When CdHg$_{2}$S$_{3}$TeZn (space group Amm2, orthorhombic) (+2.25% shear, axes [010] and [001]) is calculated with PET-MAD-S 1.6 (machine-learned potential) (remark: without LO-TO splitting), the highest Γ-point phonon frequency is 286 1/cm.
We ran PBEsol on CsRbCa2Sb2 (space group P4mm) and found that its static relative permittivity is 11.7.
When HfPt$_{2}$S$_{6}$ (space group R-3, rhombohedral) is calculated with r2SCAN+D3(BJ) (remark: without LO-TO splitting), the highest Γ-point phonon frequency is 344 1/cm.
When PtSSe$_{3}$Ti (space group Pm, monoclinic) (under biaxial strain of -0.75% in the (100) plane) is calculated with r2SCAN+D3(BJ) (remark: without LO-TO splitting), the highest Γ-point phonon frequency is 424 1/cm.
When D019 Co$_{3}$Mo is calculated with r2SCAN, the near-Fermi-level density of states (DOS, window half-width ≈ 0.4 eV) is 0.712 states/eV per atom, the spin polarization near the Fermi level is 1.70 % and the largest local magnetic moment (spin contribution) is 0.817 μ_B.
Measurements on Ta (P-421m) find a volume of 18.44 Å³/atom (295 K, diffraction). When ω-tantalum is calculated with EAM (force field), the cell volume per atom is 17.4 Å^3/atom.
When PtCu2In (space group P4/mmm) is calculated with PBEsol+SOC, the near-Fermi-level density of states (DOS, window half-width ≈ 0.2 eV) is 0.392 states/eV per atom.
We ran PET-OMat-S (machine-learned potential) on WErO4 (space group Cmmm) (remark: without LO-TO splitting) and found that its highest Γ-point phonon frequency is 782 1/cm.
When Ca$_{2}$GaInN$_{2}$ (space group P4mm, tetragonal) is calculated with HSE06, the frequency of the lowest Γ-point optical mode (negative values denote imaginary frequencies) is 102.4 1/cm.
When C$_{4}$Si$_{3}$Ti (space group P3m1, trigonal) (at a pressure of 5 GPa) is calculated with PBEsol (remark: without LO-TO splitting), the highest Γ-point phonon frequency is 877 1/cm.
We ran HISS on CsAu2PSe4 (space group I222) (at 1.5 GPa) and found that its frequency of the lowest Γ-point optical mode (negative values denote imaginary frequencies) is 11.87 1/cm.
When CGaW$_{2}$ (space group R3m, rhombohedral) (in the unit cell of V$_{2}$GaC) is calculated with MACE-MPA-0 (machine-learned potential) (remark: without LO-TO splitting), the highest Γ-point phonon frequency is 579 1/cm.
When InIr$_{2}$Mg (space group P4/mmm, tetragonal) is calculated with r2SCAN, the phonon contribution to the basal-plane electrical resistivity at 300 K is 3.377 μΩ cm, the ρ$_{c}$ (phonon-limited, 300 K) is 3.289 μΩ cm, the electron-phonon coupling parameter is 0.114 and the electron mean free path at 300 K is 36.66 nm.
We ran LDA on GeRu$_{3}$Si$_{2}$ (space group P4/mmm, tetragonal) (remark: doubtful: it includes the strain energy of another functional's geometry) and found that its formation enthalpy is -0.53 eV atom⁻¹.
We ran vdW-DF-cx on LaFe2SiP (space group I4mm) (remark: doubtful: it includes the strain energy of another functional's geometry) and found that its formation enthalpy is -0.88 eV atom⁻¹.
Experiment gives ZnB2O4 (phase not stated) a refractive index of 1.673 (at 589 nm, greatest principal value). When zinc metaborate (space group C2/c, monoclinic) is calculated with HSE06+BSE, the binding energy of the lowest zero-momentum exciton is 0.832 eV and the BSE refractive index at 589 nm is 1.846.